compound; space group; functional; calculated energy gap [eV]; observed
IrLaO3; No. 62; HSE06; 2.3; -
InFeCuO4; No. 10; HSE06+D3; 2.9; -
CuBS2; No. 33; HSE06; 3.3; CuBS2 (I-42d): band gap 3.61 eV (powder, UV-Vis diffuse reflectance)
VNbO5; No. 7; DD-r2SCANH with spin-orbit coupling; 2.8; -
GeV2O4; No. 227; r2SCAN; 0.8; -
CuBa2O3; No. 71; HSE06; 2.6; -
Mg4Si2O7(OH)2·H2O; No. 44; r2SCAN+rVV10; 5.0; -
Nb2SrO5; No. 10; r2SCAN+rVV10; 0.0; -
MgSO3·5H2O; No. 8; HSE06; 6.1; -
CdTiRbAs2; No. 93; r2SCAN; 0.0; -
Ba3SbI3; No. 221; HSEsol; 1.3; -
AlPO3; No. 146; r2SCAN; 5.3; -